DFT results

compound; space group; method; remark; basal-plane ρ_e-ph at 300 K [micro-ohm cm]; c-axis electron-phonon resistivity at 300 K [micro-ohm cm]; λ; conduction-electron mean free path at 300 K [nm]; expt.
Zn2CuAg; I4/mmm, No. 139; r²SCAN; -; 4.499; 4.864; 0.350; 17.29; -
Mo3Pt2Cu3; P-4m2; r²SCAN; -; 26.65; 73.81; 0.462; 4.865; -
GaV4C2P; P-6m2, No. 187; r²SCAN; -; 21.25; 77.96; 0.292; 6.571; -
NbTaN2; P31m, No. 157; PBEsol; -; 19.39; 16.00; 0.115; 27.39; -
ZnAu2Pd2; I4/mmm, No. 139; r²SCAN; -; 3.068; 3.503; 0.140; 37.63; -
AlZr2C; R-3m, No. 166; PBEsol; -; 15.66; 63.98; 0.296; 9.331; -
PtTa; P4/nmm, No. 129; r²SCAN; -; 11.68; 26.22; 0.367; 9.281; -
GaAgPd2; P4/mmm, No. 123; r²SCAN; -; 5.941; 3.987; 0.196; 24.37; -
AlGaNi2; P4/mmm, No. 123; PBEsol; -; 7.295; 8.510; 0.352; 13.24; -
AlCuNiNb; P-6m2, No. 187; r²SCAN; -; 55.68; 68.39; 0.349; 4.683; -
AgAu; P-3m1, No. 164; r²SCAN; -; 2.736; 4.395; 0.211; 29.85; -
ZrPdSn; P63mc; r²SCAN; doubtful; 40.30; 102.8; 0.172; 24.53; -
PtTiGe; P-6m2, No. 187; r²SCAN; -; 51.10; 24.58; 0.241; 7.037; PtTiGe (Pnma): resistivity 1085 μΩ cm (polycrystal, 300 K, four-probe)
Ta5Mo3; P4/mmm; r²SCAN; -; 10.02; 17.55; 0.657; 7.274; -
CoNbSi; P-62m, No. 189; r²SCAN; doubtful; 253.7; 94.40; 0.411; 1.908; -
ZnCu6Ni; P4/mmm, No. 123; r²SCAN; -; 4.290; 3.655; 0.147; 23.47; -